formula; symmetry; case; method; atomic volume [Å3/atom]; experimental value
tetragonal UCo₂Ge₂; No. 123; -; DFT (LDA); 15; UCo2Ge2 (I4/mmm): volume 15.81 Å³/atom (diffraction)
rhombohedral Pt₄Cu₃; No. 146; uniaxial strain ε = -1.5% along [11̄00]; MEAM (force field); 14; -
Co4Ni3Ag; P-4m2; -; DFT-r2SCAN; 11; -
cubic RhSn; No. 221; -; DFT-PBEsol; 17; RhSn (P213): volume 16.90 Å³/atom (diffraction)
TaZn7; Fm-3m; -; DFT-r2SCAN; 15; -
Zr3TaMo8; R3m; -; DFT-HSE06; 18; -
monoclinic Hg₄Sn₄S₂Te₅Se; No. 10; -; DFT-r2SCAN; 28; -
monoclinic Ca₅MgTe₅S; No. 8; -0.75% (100) biaxial strain; PET-MAD-S 1.6+D3(BJ) (machine-learned potential); 29; -
cubic MgMnCoPt; No. 215; -; DFT-PBEsol; 13; -
monoclinic LuNbSe₄; No. 15; +1% (001) biaxial strain; DFT-r2SCAN; 25; -
monoclinic FePd₂Ni; No. 10; -; DFT-PBEsol; 13; -
tetragonal BeCuSn₂As₄; No. 82; -; DFT-r2SCAN; 23; -